DFT results

When Sr₂TiGaN [P4/mmm, #123] is calculated with PBEsol, the calculated band gap Eg is 0.00 eV.
We ran r2SCAN+D3(BJ)+SOC on Y₃As₂ [R3̄m, #166] and found that its calculated band gap Eg is 0.00 eV.
When Ac2Se2Te [P-3m1] is calculated with TASK, the calculated band gap Eg is 3.31 eV.
We ran PBEsol on ordered NiGe₀.₅Si₀.₅ [Pmn2₁, #31] and found that its calculated band gap Eg is 0.00 eV.
We ran HSE06 on InPbTe [R3̄m, #166] and found that its calculated band gap Eg is 0.00 eV.
When EuIrGe₂ [R3̄m, #166] is calculated with HSE06, the calculated band gap Eg is 0.00 eV.
We ran r2SCAN on Rb₂InSbTe₄ [P2/m, #10] and found that its calculated band gap Eg is 0.51 eV.
When BaTiP₂ [R3̄m, #166] is calculated with OFR2, the calculated band gap Eg is 0.00 eV.
We ran HSE06 on TiNb₂Co [Imm2, #44] (lattice fixed to that of TiMo₂Co) and found that its calculated band gap Eg is 0.00 eV.
When AgPbP [R3m] is calculated with r2SCANh, the calculated band gap Eg is 0.94 eV.
When NiAs-type barium oxide (+1.2% [11̄00] uniaxial strain) is calculated with r2SCAN, the calculated band gap Eg is 2.88 eV. As measured, unstrained BaO (Fm-3m) has a band gap of 4.2 eV (single crystal).
We ran HSE12s on MoB3 [R-3m] (+2.4% biaxial strain in the (0001) plane) and found that its calculated band gap Eg is 0.00 eV.
We ran LDA on Pb3HgSe3Te [R3m] and found that its calculated band gap Eg is 0.26 eV.
When ordered Sn₀.₂Si₀.₇Ge₀.₁ [Cm, #8] is calculated with r2SCAN, the calculated band gap Eg is 0.46 eV.
We ran PBEsol on trigonal AgC2N3 [P3121] (+3% uniaxial strain along [1-100], other dimensions held) and found that its calculated band gap Eg is 2.98 eV.
When LuAgSSe [R3̄m, #166] is calculated with RS-DDH, the calculated band gap Eg is 2.25 eV.
When Cu3Au-type VIr₃ is calculated with MS-B86bl, the calculated band gap Eg is 0.00 eV.
When Rb₂Cu₂HfS₄ [C222, #21] (-1.5% [001] uniaxial strain) is calculated with r2SCAN, the calculated band gap Eg is 2.44 eV.
We ran HSEsol on TaTi₃Si₂Ge₂ [Pmmm, #47] and found that its calculated band gap Eg is 0.00 eV.
When Ti3VSi4 [Pmmm] is calculated with PBEsol, the calculated band gap Eg is 0.00 eV.
When Ba₄RhAsBrCl [P2/m, #10] (+2% strain along [010], no Poisson relaxation) is calculated with PBEsol, the calculated band gap Eg is 0.82 eV.
When Lu₂SiO₅ (LSO) [I4₁/amd, #141] (lattice fixed to that of Sc₂SiO₅) is calculated with HISS+SOC, the calculated band gap Eg is 5.51 eV. Experiment gives unstrained Lu2SiO5 (C2/c) an optical gap of 6.6 eV (8 K).
When MgHgPb₂P₄ [I4̄, #82] is calculated with WC, the calculated band gap Eg is 0.00 eV.
When Sr₂Ag [Pnnm, #58] is calculated with HSE06, the calculated band gap Eg is 0.00 eV.